Compound  Symmetry  System  measured  Method  Remark  Result
ZrTa3Nb4  P4/mmm  -  -  PET-OMat-S (machine-learned potential)  without LO-TO splitting  highest phonon wavenumber at q = 0 (without LO–TO splitting) 186 cm⁻¹
Ge2Se  Cmcm  at 2 GPa  -  r2SCAN+rVV10  -  min. optical phonon freq. at Γ (imag. as negative) 47.07 cm⁻¹
monoclinic Y2O3  C2/m  -  Y2O3 (Ia-3): highest zone-centre phonon = 592 cm⁻¹ (powder, Raman)  GGA-PBEsol  without LO-TO splitting  highest phonon wavenumber at q = 0 (without LO–TO splitting) 604 cm⁻¹
NTiZr3  Pm-3m, #221  -  -  HSE  -  cell volume per atom 18.0 A^3/atom
Ba4Se3Te  I4/mmm, #139  -  -  r²SCAN  -  calculated min. direct gap 2.240 eV
AsGaIn2N2  P3m1, #156  -  -  PET-OMAD-S (machine-learned potential)  -  bulk modulus 90 GPa
Al2SiTe  I-42d, #122  -  -  r²SCAN  -  cell length a 5.954 Å; cell parameter along the c axis 11.91 Å; crystallographic density D_x 3.299 g/cm³; average nearest-neighbour interatomic distance 2.509 Å
Al4HfV2  I4/mmm, #139  -  -  GGA-PBEsol  -  heat of formation -0.33 eV per atom
C3Ge8Sn  Pmm2, #25  -  -  GGA-PBEsol  -  heat of formation 0.73 eV per atom
AlAs3In3Sb  R3m, #160  -  -  r2SCAN+D3(BJ)-ATM  -  heat of formation -0.35 eV per atom
Hg2Zn3S3Te2  R3m  -  -  PET-MAD-S 1.6 (machine-learned potential)  -  c44 18.66 GPa; Poisson's ratio (Hill) 0.329; polycrystalline longitudinal sound velocity 3.627 km s⁻¹; polycrystalline transverse sound velocity 1.833 km s⁻¹; elastic Debye temperature θ_D 207.8 K
CsCl-type CoFe  -  under biaxial strain of -2% in the (111) plane  unstrained Fe0.5Co0.5 (Pm-3m): saturation moment per atom = 2.42 μB (magnetization)  mTASK  -  net magnetization 2.46 Bohr magnetons per atom
hcp magnesium  -  uniaxial strain ∥ [11-20]: -2.4%  -  GGA-PBEsol  -  density of states N(E) averaged over approximately E_F ± 0.2 eV 0.402 states/eV per atom; ⟨v_F⟩ 9.347 10⁵ m/s; Drude plasma energy ħω_p averaged over directions 7.705 eV; orientation-averaged ρλ product 9.698 10⁻¹⁶ Ω m²; strain energy E_s 2.236 meV atom⁻¹; axial stress under uniaxial loading (tensile positive) -1.007 GPa
AlRbSi  P-6m2, #187  -  -  WC  -  bulk modulus 33 GPa
Ge4Mg3O12Zn  C2, #5  -  -  rMS-RPBEl  doubtful: it includes the strain energy of another functional's geometry  ΔE_mix vs. C2/c MgGeO3 and C2/c ZnGeO3 1.035 meV atom⁻¹
Be3CdS6Zn2  P3m1, #156  -  -  GGA-PBEsol  without LO-TO splitting  highest phonon wavenumber at q = 0 (without LO–TO splitting) 627 cm⁻¹
Ga2InP3  Cmc21, #36  under biaxial strain of -1.2% in the (100) plane  -  MS1  -  calculated E_gap 1.62 eV
NbTiVW  F-43m, #216  at 3 GPa  -  r2SCAN+D3(BJ)  -  density of states N(E) averaged over approximately E_F ± 0.2 eV 1.550 states/eV per atom; ⟨v_F⟩ 4.003 10⁵ m/s
AgInNi  F-43m, #216  -  -  GGA-PBEsol  -  density of states N(E) averaged over approximately E_F ± 0.2 eV 0.528 states/eV per atom; ⟨v_F⟩ 7.373 10⁵ m/s; Drude plasma energy ħω_p averaged over directions 6.893 eV; orientation-averaged ρλ product 8.368 10⁻¹⁶ Ω m²
SnGe2N4  Imma  +1% biaxial strain in the (010) plane  -  GGA-PBEsol  without LO-TO splitting  highest phonon wavenumber at q = 0 (without LO–TO splitting) 753 cm⁻¹
KSbZn  P63/mmc, #194  -  a = 4.54, c = 10.5 Å (diffraction)  HSE  doubtful: two programs disagree under PBEsol  cell parameter along the c axis 10.66 Å
TaAg2Cu3  P4mm  at 16 GPa  -  r²SCAN  without LO-TO splitting  highest phonon wavenumber at q = 0 (without LO–TO splitting) 266 cm⁻¹
C3MoSi2  Imm2, #44  -  -  SevenNet-0 (machine-learned potential)  -  bulk modulus 196 GPa
Au2Mg2P4Sr3  P-3m1, #164  -  -  HSE  -  bulk modulus 65 GPa